DFT results

SevenNet-l3i5 (machine-learned potential) run on InGaAsSb (P3m1, #156) finished: volume = 29.7 Å³ per atom
r2SCAN+D3(BJ) run on ZnAs₂Te (R3m, #160) finished: volume = 24.8 Å³ per atom
HSE06 run on LiLa₂AgO₂S₂ (P4̄m2, #115) finished: volume = 18.2 Å³ per atom
HSE06+D3 run on C8H4N2Se2 (P21/c), at 1 GPa finished: volume = 11.9 Å³ per atom
CHGNet 0.3.0 (machine-learned potential) run on KUCuS₃ (Cmcm, #63), [001] axis strained uniaxially by +1% finished: volume = 23.8 Å³ per atom [measured: unstrained KUCuS3 (Cmcm): volume = 23.66 Å³/atom (293 K, diffraction)]
PET-OMat-S (machine-learned potential) run on Ni₂AgS₄ (P2/m, #10) finished: volume = 17.3 Å³ per atom
r2SCAN run on Ba₃Ga₄Pb₂ (C2/m, #12) finished: volume = 31.9 Å³ per atom
PBEsol run on C3Si7 (Cm), +0.8% biaxial strain in the (001) plane finished: volume = 13.6 Å³ per atom
r2SCAN run on sodium chromate (R3̄, #148) finished: volume = 14.9 Å³ per atom [measured: Na2CrO4 (Cmcm): volume = 13.84 Å³/atom (diffraction)]
r2SCAN run on Li₂MnSiSe₄ (I4̄, #82) finished: volume = 23.5 Å³ per atom
r2SCAN run on AuAgS4 (P2/c) finished: volume = 20.9 Å³ per atom
MACE-MPA-0 (machine-learned potential) run on YCu₂Sn₂ (P4/nmm, #129) finished: volume = 20.7 Å³ per atom
HSE06 run on ZnNiO₂ (Pmmm, #47) finished: volume = 9.4 Å³ per atom
PET-OMat-S (machine-learned potential) run on TiCoNiAl (P4₂22, #93) finished: volume = 12.7 Å³ per atom
LDA run on NiAs-type magnesium telluride finished: volume = 25.5 Å³ per atom [measured: MgTe (P63mc): volume = 32.42 Å³/atom (diffraction)]
MS2 run on rutile-type zirconia finished: volume = 12.9 Å³ per atom [measured: ZrO2 (P21/c): volume = 11.70 Å³/atom (diffraction)]
PBEsol run on manganese aluminum (Imma, #74), magnetic ordering: ferromagnetic finished: volume = 12.3 Å³ per atom
r2SCAN run on BaAuCu2 (R-3m) finished: volume = 23.1 Å³ per atom
PBEsol run on strontium orthostannate (P4₂/ncm, #138), +3.6% biaxial strain parallel to (001) finished: volume = 15.5 Å³ per atom
HSE06 run on Ba₂In₆Cd (P3̄m1, #164) finished: volume = 29.9 Å³ per atom
r2SCAN run on Au₅CoCu₄Bi₂ (Cm, #8) (remark: not the ground state) finished: volume = 17.5 Å³ per atom
r2SCAN run on AlVNb₂O₈ (Cm, #8), ↑↓↑↓ spin stacking of (110) planes finished: volume = 12.3 Å³ per atom
SevenNet-l3i5 (machine-learned potential) run on Cu₂Ge (Pnma, #62) (remark: doubtful: it relaxed to a cell whose proportions differ from the given one's by over 8%) finished: volume = 13.5 Å³ per atom
PBEsol run on La₃Cu₃Bi₄ (I4̄3d, #220) finished: volume = 24.6 Å³ per atom
PBEsol run on AgCu (P4/mmm, #123) finished: volume = 14.1 Å³ per atom
GFN1-xTB (tight binding) run on HfSi₄C₅ (R3m, #160) finished: volume = 12.3 Å³ per atom
r2SCAN run on Pd₉InPb₂ (P3̄m1, #164) finished: volume = 16.6 Å³ per atom
MACE-MPA-0 (machine-learned potential) run on Ta₁₁Cr (Cmmm, #65), +2.4% biaxial strain parallel to (001) finished: volume = 17.9 Å³ per atom
PET-OMat-S (machine-learned potential) run on RuIr (Pmma, #51) finished: volume = 14.1 Å³ per atom
PBEsol run on CsRbHgTe (P-43m) finished: volume = 40.3 Å³ per atom
r2SCAN+rVV10 run on Sc₂AuIn₈ (P4/mmm, #123) finished: volume = 22.7 Å³ per atom
PET-OMat-S (machine-learned potential) run on α-beryllium oxide, [11̄00] axis strained uniaxially by -3.6% finished: volume = 6.9 Å³ per atom [measured: unstrained BeO (P63mc): volume = 6.90 Å³/atom (diffraction)]